DFT-PBEsol run on Ag1 C1 N1 O1 (space group R-3), Fe_Ag defect, 1 in 6 (remark: doubtful: the cell isn't fully relaxed) finished: substitution energy = 0.64 eV
DFT (r2SCAN) run on Au1 Pt2 Zn7 (space group P3m1), Co_Pt defect (8-fold site), 1 in 6 finished: density of states N(E) averaged over approximately E_F ± 0.4 eV = 0.345 states/eV per atom
r2SCAN+D3(BJ)-ATM run on Cd1 P1 S1 Se2 (space group C2/m), 2D slab, 2 layers finished: directionally averaged hole effective mass (harmonic mean) = 0.559 m_e
rVV10 run on I1 N1 U1 (space group P4/nmm) finished: lattice constant a = 3.947 Å, c lattice constant = 9.428 Å, density ρ = 8.569 g/cm^3, mean nearest-neighbour distance = 2.669 Å, average interlayer distance d = 9.428 Å; vs expt.: a = 3.99, c = 9.2 Å
hybrid DFT (HSE06) run on Hf2Si (space group P-62m), (10-10) surface, 18.8 Å film (remark: doubtful: it includes the strain energy of another functional's geometry) finished: specific surface energy = 2.31 J/m^2
DFT (r2SCAN) run on CrB-type scandium monosilicide finished: density of states N(E) averaged over approximately E_F ± 0.4 eV = 0.486 states/eV per atom
SevenNet-0 (machine-learned potential) run on LuTi2Ir2 (space group Fmmm) (remark: doubtful: it relaxed to a cell whose proportions differ from the given one's by over 8%) finished: mean atomic volume = 18.6 A^3/atom
DFT-PBEsol run on Ru2 W1 Zn1 (space group Fm-3m), V_Zn× defect, 32-atom cell, from the pure elements finished: energy of formation = 2.14 eV